Calculated properties

We ran MACE-MPA-0 (machine-learned potential) on tetragonal Na2Hg (space group I4/mcm, #140) (remark: without LO-TO splitting) and found that its highest zone-center phonon is 136 cm⁻¹. When hexagonal Ta3HfC2 (space group P6_3/mmc, #194) is calculated with MACE-MPA-0 (machine-learned potential) (remark: without LO-TO splitting), the highest zone-center phonon is 609 cm⁻¹. When ZrSiO4 (space group P63mc) is calculated with PBE (remark: without LO-TO splitting), the highest zone-center phonon is 1087 cm⁻¹. Experimentally, ZrSiO4 (zircon, tetragonal, I41/amd) has a highest zone-centre phonon of 1008 cm⁻¹ (Raman spectroscopy). We ran MACE-MPA-0 (machine-learned potential) on tetragonal LaTiSc2O6 (space group I-42m, #121) (remark: without LO-TO splitting) and found that its highest zone-center phonon is 798 cm⁻¹.